First-principles data

formula & space group & system & expt. & theory & remark & result \\
\hline
HgK4P2 & R-3m, #166 & under biaxial strain of +0.5% in the (11-20) plane & unstrained HgK4P2 (R-3m): volume 35.78 Å³/atom (diffraction) & PBEsol & - & cell volume per atom 35.1 Å3/atom \\
C6H17SbN2O5 & P-1, #2 & - & - & PBEsol+D3(BJ) & doubtful: it includes the strain energy of another functional's geometry & formation energy per atom -0.49 eV atom⁻¹ \\